Task: estimate the r2SCAN result for ordered Ga₀.₅Al₀.₅BN₂ (space group Pm, #6).
Answer: calculated lowest direct bandgap 4.540 eV

Task: estimate the vdW-DF3-opt2 result for 1T-TiSe₂ (space group P3̄m1, #164) (uniaxial [112̄0] strain of +3.6%).
Answer: cell volume per atom 21.8 Å³ per atom
In experiments on unstrained TiSe2 (P-3m1), the volume is 21.60 Å³/atom (diffraction).

Q: What does r2SCAN give for HgZn3Te4 (space group R3m)?
A: The density ρ is 6.232 g/cm^3, the avg. NN distance rNN is 2.667 Å, the cell parameter a is 4.397 Å, the c-axis lattice parameter is 43.30 Å and the mean Te-site bond distance (CN = 4) is 2.700 Å.

Task: estimate the HSE06 result for Ba₂Sc₂O₅ (space group P4/mmm, #123) (under 6 GPa pressure) (remark: without LO-TO splitting).
Answer: highest optical phonon frequency at Γ 783 1/cm

Q: What does LDA give for TiGaSi (space group Cmcm) (-2.4% biaxial strain in the (001) plane)?
A: The density of states within about 0.2 eV of the Fermi energy is 0.490 states/eV per atom, the strain energy per atom is 13.48 meV per atom and the average in-plane stress (tensile positive) is -6.712 GPa.

Q: What does WC give for Sr₂SnPbSi (space group Pm, #6) (biaxially strained by -1.2% in the (010) plane)?
A: The density of states within about 0.2 eV of the Fermi energy is 0.382 states/eV per atom.

Q: What does optB86b-vdW give for LiCu2SbS4 (space group I-4)?
A: The heat of formation is -0.53 eV atom⁻¹.

Task: estimate the vdW-DF3-opt2 result for ZrPt2S5Se (space group P3m1).
Answer: density of states within about 0.2 eV of the Fermi energy 0.131 states/eV per atom

Task: estimate the PBEsol result for Hf₂Ti₂CN₃ (space group P4mm, #99) (remark: without LO-TO splitting).
Answer: highest optical phonon frequency at Γ 665 1/cm

Task: estimate the PBEsol result for GeSiC (space group P3m1, #156) (-3% strain along the [0001] axis, no transverse cell relaxation).
Answer: min. optical phonon freq. at Γ (imag. as negative) 73.36 1/cm

Task: estimate the HSE12s result for TiVMoTe6 (space group Cm).
Answer: density of states within about 0.4 eV of the Fermi energy 0.365 states/eV per atom

Task: estimate the r2SCAN result for C16 NiZr₂.
Answer: cell parameter a 6.473 Å, c-axis lattice parameter 5.236 Å, density ρ 7.300 g/cm^3, avg. NN distance rNN 2.708 Å and mean Ni–neighbor distance (10 nearest neighbors) 2.725 Å
When it is measured, a = 6.49, c = 5.27 Å (CuAl2 type) and the density is 7.234 g/cm³ (single crystal, 293 K).

Q: What does PET-OMAD-S+D3(BJ) (machine-learned potential) give for In₃TeS₂ (space group C2/m, #12)?
A: The heat of formation is -0.45 eV atom⁻¹.

Q: What does LC-ωPBE give for RbKS₅ (space group Cm, #8) (using the RbKSe₅ cell parameters)?
A: The calculated lowest direct bandgap is 7.352 eV.

Q: What does r2SCAN give for TaNbW₂C₃ (space group R3m, #160)?
A: The heat of formation is -0.25 eV atom⁻¹.

Task: estimate the r2SCAN+rVV10 result for ScMoN₃ (space group Ama2, #40) (biaxially strained by +1.5% in the (100) plane).
Answer: strain energy per atom 3.492 meV per atom and average in-plane stress (tensile positive) 2.726 GPa